First-principles data

When C₃Ge₂Ti₄ (P3̄m1, no. 164) is calculated with r2SCAN, the magnetic moment per atom is 0.00 μB/atom.
When ZnIn30MoO32 (P4mm) is calculated with r2SCAN (remark: the magnetic order is undecided), the magnetic moment per atom is 0.03 μB/atom.
When Bi₃C₇Na (P6/m, no. 175) is calculated with r2SCAN+rVV10, the magnetic moment per atom is 0.00 μB/atom.
We ran r2SCAN on vanadium monosulfide (VS) (P6₃/mmc, no. 194) and found that its magnetic moment per atom is 0.00 μB/atom.
We ran r2SCAN on La2O2Se (P-3m1) and found that its magnetic moment per atom is 0.00 μB/atom.
When Ga₄P₁₂Si₇Te₄ (P4̄3n, no. 218) is calculated with r2SCAN+rVV10, the magnetic moment per atom is 0.00 μB/atom.
We ran r2SCAN+rVV10 on Hf2Pt2SnGe (I-42d) and found that its magnetic moment per atom is 0.00 μB/atom.
When CsK₂Sc₉Te₁₂ (P3̄m1, no. 164) is calculated with r2SCAN+rVV10, the magnetic moment per atom is 0.00 μB/atom.
We ran r2SCAN on MgGaAlO4 (Imma) and found that its magnetic moment per atom is 0.00 μB/atom.
We ran HSE06+D3 on Mo₁₃PdS₂₆ (P1̄, no. 2) and found that its magnetic moment per atom is 0.00 μB/atom.
When Na₈O₁₈Si₇ (R3̄m, no. 166) is calculated with r2SCAN, the magnetic moment per atom is 0.00 μB/atom.
When LuMoO₁₂P₃ (P2₁/c, no. 14) is calculated with r2SCAN, the magnetic moment per atom is 0.00 μB/atom.
When GaNb₂O₅ (P1̄, no. 2) is calculated with r2SCAN (remark: the magnetic order is undecided), the magnetic moment per atom is 0.12 μB/atom.
We ran HSE06 on ordered Sn₀.₇₅Ge₀.₂₅O₂ (Immm, no. 71) and found that its magnetic moment per atom is 0.00 μB/atom.
We ran r2SCAN on ordered In₀.₂Al₀.₈As (P2₁, no. 4) and found that its magnetic moment per atom is 0.00 μB/atom.
We ran r2SCAN+rVV10 on BaMn2Sb2 (I4/mmm) and found that its magnetic moment per atom is 0.00 μB/atom.
When TiW2Au (P4/nmm) is calculated with r2SCAN, the magnetic moment per atom is 0.00 μB/atom.
When CuRuTi₂ (P4/mmm, no. 123) is calculated with r2SCAN, the magnetic moment per atom is 0.00 μB/atom.
When Te₈V₉ (P3m1, no. 156) is calculated with r2SCAN, the magnetic moment per atom is 0.29 μB/atom.
We ran r2SCAN on Fe2As (Amm2) and found that its magnetic moment per atom is 0.00 μB/atom.
We ran r2SCAN+rVV10 on MgSb₂Sr₂ (P4₂/mcm, no. 132) and found that its magnetic moment per atom is 0.00 μB/atom.
Experimentally, CuAs2O4 (P42/mbc) has a saturation moment per atom of 0.15 μB (tetragonal trippkeite (schafarzikite type), 1.85 K, SQUID magnetization). We ran r2SCAN+U on trippkeite copper(II) metaarsenite (remark: the magnetic order is undecided) and found that its magnetic moment per atom is 0.14 μB/atom.
When K15N16O16ClF32 (P1) is calculated with r2SCANh, the magnetic moment per atom is 0.00 μB/atom.
We ran r2SCAN on LiPd4 (I4/m) and found that its magnetic moment per atom is 0.19 μB/atom.